Calculated properties

Crystal	Symmetry	System	Functional	Remark	Result	experiment
SnZr<sub>2</sub>SiO<sub>8</sub>	I-4m2, No. 119	(001) biaxial strain, ε = -1%	PBE	-	m<sub>e</sub>* 0.71 mₑ	-
Sc2ReO5	P4/n	-	MACE-MPA-0 (machine-learned potential)	doubtful: the cell is unstable against strain in DFT	elastic constant C<sub>44</sub> 14.91 GPa; polycrystalline Poisson's ratio ν (Hill average) 0.375; polycrystalline P-wave velocity 5.103 km/s; polycrystalline transverse sound velocity 2.280 km/s; Θ<sub>D</sub> (elastic) 339.1 K	-
InSb	-	-	PBE	-	hardness (Vickers, empirical estimate) 2.869 GPa; polycrystalline P-wave velocity 3.396 km/s; polycrystalline transverse sound velocity 1.879 km/s; Θ<sub>D</sub> (elastic) 187.9 K	Knoop hardness 223 kgf/mm² (zincblende, 300 K), longitudinal speed of sound 3.4 km/s, transverse speed of sound 1.91 km/s (293 K), Debye temperature 200 K (calorimetric, limit at 0 K)
Hg<sub>3</sub>Tl	Pm-3m, No. 221	-	r2SCAN	doubtful	ρ 12.15 g/cm^3	-
NaAg4Sb2	R-3m	+3% uniaxial strain along [1-100]	PBEsol	-	density of electronic states g(E) within roughly 0.2 eV on either side of the Fermi level 0.287 states/eV per atom; elastic strain energy 1.970 meV/atom; uniaxial normal stress (compression negative) 0.954 GPa	-
SnCdO<sub>2</sub>	P2<sub>1</sub>/m, No. 11	-	MACE-MPA-0+D3(BJ) (machine-learned potential)	-	formation energy from the elements -1.3 eV atom⁻¹	-
GaAgCoSb	Pmn2<sub>1</sub>, No. 31	-	PBE	-	density of electronic states g(E) within roughly 0.2 eV on either side of the Fermi level 0.576 states/eV per atom	-
ZrSi<sub>7</sub>C<sub>8</sub>	P3m1, No. 156	-	GFN1-xTB (tight binding)	-	softest optical mode frequency at q = 0 (negative if unstable) 25.77 cm⁻¹	-
NbTiSi<sub>2</sub>	Pmm2, No. 25	-	PBE	-	density of electronic states g(E) within roughly 0.2 eV on either side of the Fermi level 0.582 states/eV per atom	-
hcp Re	P63/mmc	-	AM05	-	volume per atom 14 Å^3/atom	volume 14.71 Å³/atom (diffraction)
ordered Ta<sub>0.5</sub>Nb<sub>0.5</sub>N	P3m1, No. 156	-	PBE	-	formation energy from the elements -0.8 eV atom⁻¹	-
anti-CdI2-type Ag<sub>2</sub>O	-	(0001) biaxial strain, ε = +1.5%	LDA	-	softest optical mode frequency at q = 0 (negative if unstable) 138.6 cm⁻¹	-
cubic ZrN	-	under uniaxial strain of +1% in the [110] direction	PW91	-	volume per atom 12 Å^3/atom	unstrained ZrN (Fm-3m): volume 11.99 Å³/atom (diffraction)
Si3C2Ge	I-4m2	-	PBEsol	-	volume per atom 13 Å^3/atom	-
VLi<sub>8</sub>O<sub>6</sub>	R-3, No. 148	-	PBE	doubtful	density of electronic states g(E) within roughly 0.4 eV on either side of the Fermi level 0.234 states/eV per atom; DOS spin polarization near E<sub>F</sub> 99.28 %	-
HfSiC<sub>2</sub>	P6<sub>3</sub>mc, No. 186	(0001) biaxial strain, ε = -1.6%	PBEsol	doubtful	m<sub>e</sub>* 0.28 mₑ	-
ordered Mg<sub>0.25</sub>Zn<sub>0.75</sub>O	Pm-3m, No. 221	-	PBEsol	-	volume per atom 10 Å^3/atom	-
Zn<sub>3</sub>Cd<sub>4</sub>MgO<sub>8</sub>	Pm, No. 6	under uniaxial strain of +2.4% in the [001] direction	SevenNet-0 (machine-learned potential)	-	elastic strain energy 2.033 meV/atom; uniaxial normal stress (compression negative) 1.923 GPa	-
PdPtFe<sub>6</sub>	P4/mmm, No. 123	-	PBEsol	-	ρ 10.68 g/cm^3; ⟨d<sub>NN</sub>⟩ 2.593 Å; a 3.676 Å; unit cell dimension c 7.323 Å; average Pd-site bond length (8 nearest neighbors) 2.592 Å	-
CaIn	Pm-3m	-	PBE	-	polycrystalline Poisson's ratio ν (Hill average) 0.243; polycrystalline P-wave velocity 3.709 km/s; polycrystalline transverse sound velocity 2.161 km/s; Θ<sub>D</sub> (elastic) 231.4 K	-
3R-WS<sub>2</sub>	R3m, No. 160	(10-10) biaxial strain, ε = +1%	SevenNet-l3i5+D3(BJ) (machine-learned potential)	without LO-TO splitting	ω<sub>max</sub>(Γ) 436 cm⁻¹	unstrained WS2 (P63/mmc): highest zone-centre phonon 438.3 cm⁻¹ (powder, 300 K, infrared reflectance)
cubic TiPbO<sub>3</sub>	Pm-3m, No. 221	Pmmm initial structure	r2SCAN	-	ΔE relative to I4/m 24.57 meV/atom	-
SnZn3Fe8O16	P-4m2	-	PBE+U	-	largest local spin magnetic moment μ<sub>spin</sub> 4.290 μB	-
double perovskite OsCaBa<sub>2</sub>O<sub>6</sub>	-	(111) biaxial strain, ε = +1%	PBE	not the ground state	net magnetization 0.2 μB/atom	-